compound, space group, experimental value, theory, remark, volume [Å³/atom]
Co2TeO3Cl2, P21/m, -, r2SCAN+rVV10, -, 16.3
In2GaAs3, Cmc21, -, GGA-PBEsol, -, 26.3
Sr6GeN2, C2/m, -, GGA-PBEsol, -, 30.6
SrPdIn4, Cmcm, -, r2SCAN+SOC, -, 24.7
C14 Ir2Mg, -, volume 16.17 Å³/atom (diffraction), r²SCAN, -, 16.2
PdRb2N2O4Cl2, Cmce, volume 20.71 Å³/atom (diffraction), GGA-PBEsol, -, 20.1
SnCu2LaSb, P4/nmm, -, MACE-MPA-0 (machine-learned potential), -, 21.9
Cu7In6, R-3m, -, PET-MAD-S 1.6 (machine-learned potential), -, 16.4
PbSrBaS4, P21/m, -, PET-OMat-S (machine-learned potential), -, 30.5
GaRh2Sc4, R-3m, -, r²SCAN, -, 19.1
Sn2GeSi, Pm, -, r²SCAN, -, 27.8
KMgSbBr5Cl, P1, -, OFR2, -, 32.2
Zn2SeS, R3m, -, r²SCAN, -, 21.1
Pb2Sb2O4ICl, Amm2, -, r2SCAN+rVV10, -, 20.3
TaP, P21/m, -, PET-OMAD-S (machine-learned potential), -, 15.0
MnCo3Ga4, P4/mmm, -, GGA-PBEsol, -, 11.8
GeSc2Te4, I-4m2, -, r²SCAN, -, 29.2
Ga3Ni, P42/mnm, -, MACE-MPA-0 (machine-learned potential), -, 16.4
BaAs3, C2/m, -, mBEEF, -, 29.0
Pd5Ni, C2/m, -, r²SCAN, -, 14.4
Co5Fe3, I4/mmm, -, MEAM (force field), doubtful: it relaxed to a cell whose proportions differ from the given one's by over 8%, 11.5
Te4O4SeS3, Cm, -, rev-vdW-DF2, doubtful: it relaxed to a cell whose proportions differ from the given one's by over 8%, 18.7
CaBa8, I4/mmm, -, GGA-PBEsol, -, 56.5
Y5S6, C2/m, -, r²SCAN, -, 22.9